formula	space group	case	method	result	experimental value
CaFe2P2	I4/mmm	-	GGA-PBEsol	softest optical mode frequency at q = 0 (negative if unstable) 205.2 cm^-1	-
NaS2Sm	No. 123	-2.4% biaxial strain parallel to (001), zero out-of-plane strain	PET-OMat-S (machine-learned potential)	E(ε) − E(0) 11.63 meV per atom; mean in-plane stress (negative in compression) -3.618 GPa	-
CuAl2 (copper dialuminide)	No. 139	-	r²SCAN	density of states N(E) averaged over approximately EF ± 0.2 eV 0.366 states/eV per atom; G_VRH 26.90 GPa; Young's modulus (Voigt–Reuss–Hill average) 74.66 GPa; elastic tensor component C11 147.6 GPa; elastic tensor component C12 106.3 GPa; elastic tensor component C13 82.33 GPa	CuAl2 (I4/mcm): shear modulus 41.4 GPa (4.2 K, ultrasonic pulse-echo); CuAl2 (body-centred tetragonal, I4/mcm): Young's modulus 105 GPa
HfO6Pb2Ti	No. 225	-	mBJ	hole effective mass mh* harmonically averaged over directions 0.552 m_e	-
AlBi2LaO6	No. 146	-	MACE-MPA-0 (machine-learned potential)	elastic tensor component C11 121.3 GPa; elastic tensor component C12 116.7 GPa; elastic tensor component C13 38.87 GPa; elastic tensor component C33 113.7 GPa; elastic tensor component C44 11.99 GPa	-
BNb4O2P	No. 164	-	SevenNet-l3i5 (machine-learned potential)	G_VRH 68.53 GPa; Young's modulus (Voigt–Reuss–Hill average) 187.7 GPa; elastic tensor component C11 310.1 GPa; elastic tensor component C12 202.0 GPa; elastic tensor component C13 186.1 GPa; elastic tensor component C33 393.4 GPa	-
SeTeW	No. 156	-3.6% biaxial strain parallel to (0001), zero out-of-plane strain	rev-vdW-DF2	E(ε) − E(0) 39.16 meV per atom; mean in-plane stress (negative in compression) -8.161 GPa	-
C8PbSi7	No. 156	-	r²SCAN	computed smallest direct gap 1.202 eV	-
zinc-blende aluminum arsenide	No. 216	uniaxial strain ∥ [111]: +1.5%	GGA-PBEsol	average volume per atom 23.1 Å^3/atom	unstrained AlAs (F-43m): volume 22.67 Å³/atom (diffraction)
MnCdPI	P3m1	-	GGA-PBE	density of states N(E) averaged over approximately EF ± 0.2 eV 0.493 states/eV per atom; average band velocity magnitude at EF 3.640 10⁵ m/s; spin polarization near EF -19.14 %; maximum local spin moment 3.633 Bohr magnetons	-
wurtzite aluminum nitride	No. 186	-2.4% biaxial strain parallel to (10-10), zero out-of-plane strain	r2SCAN+D3(BJ)	average electron effective mass 0.33 m_e	-
ordered GaAs0.75Sb0.25	No. 38	-	GGA-PBEsol	lattice constant a 4.086 Å; b 8.181 Å; c 11.56 Å; crystallographic density Dx 5.375 g/cm³; mean nearest-neighbour distance 2.475 Å	-
MgLa2O4	I4/mmm	-	MACE-MPA-0+D3(BJ) (machine-learned potential)	average volume per atom 13.4 Å^3/atom	-
monoclinic hafnium oxide	No. 14	biaxial ε∥ = -1.2%, (001) plane	GGA-PBEsol	mean in-plane stress (negative in compression) -5.427 GPa	-
AgAl2Co	No. 123	in the unit cell of CoCuAl2	GGA-PBE	total magnetic moment per atom 0.12 Bohr magnetons per atom	-
C15 LaNi2	-	biaxial ε∥ = +1%, (111) plane	MACE-MPA-0 (machine-learned potential)	average volume per atom 16.7 Å^3/atom	unstrained LaNi2 (Fd-3m): volume 16.29 Å³/atom (diffraction)